Calculated properties

formula, space group, system, theory, remark, result, experimental value
GeCO4, I-4, -, GGA-PBEsol, doubtful: two programs disagree under PBEsol, n at 193 nm 1.892; k at 193 nm 0.866, -
AgP₃O₈, C2/m, -, GGA-PBEsol, -, "n at 193 nm 2.121; k at 193 nm 0.318; n_avg (long-wavelength limit, mean over directions) 1.723", -
K2MoF6, P-3m1, -, r²SCAN, "doubtful: the cells may be in different spin or electronic states, so their differences needn't come from the stated change", n at 193 nm 1.938, -
cubic Mg₂Ge, -, -1% uniaxial strain along [001], GGA-PBEsol, -, n at 193 nm 0.433; k at 193 nm 2.114, "unstrained Mg2Ge (Fm-3m): refractive index = 3.9 (at 550 nm, approximate value)"
MgAg3, Pmmn, -, r²SCAN, doubtful: two programs disagree under PBEsol, n at 193 nm 0.858, -
Ga₂Se₃, Pnma, on the lattice of Sb2Se3, rev-vdW-DF2, doubtful, n at 193 nm 1.736; k at 193 nm 2.038, unstrained Ga2Se3 (F-43m): refractive index = 2.7 (Wemple-DiDomenico fit to the index from reflectance below the gap)
CsGeBr₃, P4/mmm, -, HSE, -, n at 193 nm 1.525; k at 193 nm 0.532, -
Mg₄Pt₂GaPb, P6̄m2, -, GGA-PBEsol, doubtful: two programs disagree under PBEsol, n at 193 nm 0.965, -
Pd₉CuSn₂, P4/mmm, -, r²SCAN, doubtful: two programs disagree under PBEsol, n at 193 nm 1.272, -
ZrAg₅, P4/mmm, -, GGA-PBEsol, doubtful: two programs disagree under PBEsol, n at 193 nm 0.982, -
Al₂GaN₂As, I4mm, -, GGA-PBEsol, -, n at 193 nm 1.996; k at 193 nm 2.066, -
WAu₅, P6̄2m, -, r²SCAN, doubtful: two programs disagree under PBEsol, n at 193 nm 1.381, -